* (001) Rh4Zn2Ga3 surface (I4/mmm): r2SCAN work function 3.17 eV
* Cu3ZnS3Cl (R3m): r2SCAN optical transmission window width above the lowest-energy plasmon 1.21 eV, spectral bandwidth of optical hyperbolicity 0.00 eV, chroma C* 10, lightness in CIE L*a*b* colour space 46, colour coordinate a* -8, CIE b* 7
* CaNb2O6 (P-3): r2SCAN volume 13.3 Å³/atom [measured: CaNb2O6 (Pbcn): volume = 12.41 Å³/atom (diffraction)]
* (121) Ta7Re4B4 surface (Immm): r2SCAN work function 4.71 eV
* ordered Zr0.25Ti0.75 (Pmmn): r2SCAN D_calc 5.17 g/cc, ΔE vs. competing phases 46 meV per atom, cohesive energy of the solid 4.89 eV per atom, DOS at EF 0.94 per eV per atom
* CdI (P-3m1): r²SCAN+rVV10 shear modulus μ 8 GPa, modulus of elasticity 20 GPa
* Cu4MgNb2Te8 (I-4m2), temperature: 300: r2SCAN r2SCAN Boltzmann-transport lattice thermal conductivity κl along the best-conducting direction at 300 K 3.33 W/(m·K), average LTC at 300 K excluding isotope scattering, from r2SCAN Boltzmann transport calculations 2.72 W/(m·K), r2SCAN BTE 4ph share of heat-carrying phonon scattering at T = 300 K 9.9 %, κ-weighted median phonon MFP (r2SCAN, BTE, 300 K) 73.6 nm, r2SCAN-BTE κl ∥ a at 300 K 3.33 W/(m·K), lattice thermal conductivity along the b axis at 300 K (BTE, r2SCAN) 3.33 W/(m·K)
* Li8CrMn2Si6F6 (I4/mmm): r2SCAN net magnetic moment μ 0.00 μ_B/atom
* AgNbO3 (Pbcm): HSE06 calculated VBM–CBM gap 3.36 eV [measured: optical gap = 2.8 eV (roughly, at an unstated temperature, by optical absorption, on a polycrystal)]
* CaMnAlF7 (P2/m), (001) surface: r²SCAN+U surface energy 0.55 J m-2
* Ba12Hf6Zr5TiO36 (P-3m1): r²SCAN, of the electrons alone, at long wavelengths n_max − n_min 0.003, refractive index n 2.124
* Mg2Mn(CN2)3 (P63/mcm): HSE06 calculated VBM–CBM gap 4.29 eV
* Hf4ZrN6 (Cmcm): r2SCAN volume 11.9 Å³/atom
* YbVO4 (I41/amd): HSE06 calculated minimum direct band gap 4.49 eV [measured: band gap = 3.79 eV (optical absorption)]
* MgNi3Ge2 (P6mm): r2SCAN heat of formation -0.29 eV per atom
* Rb2SnCl2F2 (Pnma): r²SCAN+rVV10 volume 26.5 Å³/atom